Calculated properties

cubic Al1 P1 (No. 216), constrained to the AlAs lattice / TPSS / shear modulus (Hill average): 45.01 GPa / Young's modulus (Hill average): 104.1 GPa / elastic constant C11: 95.64 GPa / elastic constant C12: 27.98 GPa / elastic constant C44: 54.49 GPa
hcp Ru (P63/mmc) / LDA / density of states within about 0.2 eV of the Fermi level: 0.812 states/eV per atom / mean Fermi velocity: 6.468 10⁵ m/s
Ti5SiN8 (I-4), +2% uniaxial strain along [100], other dimensions held / GGA-PBE / theoretical smallest direct gap: 1.292 eV
Ge5SiN8 (Pm), +2% uniaxial strain along [001] / GGA-PBE / longest distance from Ge to its first shell of neighbours: 1.901 Å / mean transverse strain: -0.575 %
monoclinic Nb1 S5 Ta1 (No. 6) / WC / theoretical band gap: 0.00 eV
HfTi4Se10 (P-3m1) / PBE+D3(BJ) / density of states within about 0.4 eV of the Fermi level: 0.297 states/eV per atom
FeCoSn2 (P6/mmm) / MACE-MPA-0 (machine-learned potential) / shear modulus (Hill average): 63.96 GPa / Young's modulus (Hill average): 163.3 GPa / elastic constant C11: 215.4 GPa / elastic constant C12: 101.3 GPa / elastic constant C13: 55.16 GPa / elastic constant C33: 243.1 GPa
orthorhombic Ge1 Si1 W1 (No. 65), (001) in-plane biaxial strain of +2.4%, no out-of-plane cell relaxation / SevenNet-l3i5 (machine-learned potential) / energy relative to the unstrained cell: 24.61 meV/atom / mean in-plane stress, positive in tension: 10.33 GPa
2H-PbI2 (No. 164) / LDA (remark: without LO-TO splitting) / highest zone-center phonon: 116 cm⁻¹; vs measured: PbI2 (P-3m1): highest zone-centre phonon 93.97 cm⁻¹ (film, Raman spectroscopy)
trigonal Cd1 Hg1 Se2 (No. 156), under biaxial strain of -1.5% in the (11-20) plane / PET-MAD-S 1.6 (machine-learned potential) / volume: 29.0 Å³ per atom
hexagonal Al1 C2 Ta1 (No. 186) / GGA-PBEsol / hole mass (harmonic mean over directions): 0.736 m_e / shear modulus (Hill average): 63.48 GPa / Young's modulus (Hill average): 168.8 GPa / elastic constant C11: 302.3 GPa / elastic constant C12: 171.4 GPa
HgZnSeTe (R3m) / MACE-MPA-0 (machine-learned potential) / bulk modulus: 41 GPa
In3AlP2As2 (Cm) / GGA-PBEsol / lattice constant a: 13.74 Å / lattice constant b: 4.163 Å / lattice constant c: 7.197 Å / density: 4.775 g/cm³ / mean distance to the nearest neighbour: 2.483 Å / β of the conventional cell: 99.93 °
ZrNb2CN2 (I4/mmm), -1.5% biaxial strain in the (110) plane / MACE-MPA-0 (machine-learned potential) / energy relative to the unstrained cell: 10.85 meV/atom / mean in-plane stress, positive in tension: -10.41 GPa
Eu2In2O5 (Pbam) / PBE+U / magnetic moment: 1.54 μB per atom
tetragonal SrZrO3 / LDA / energy relative to the Pm-3m structure: -54.09 meV/atom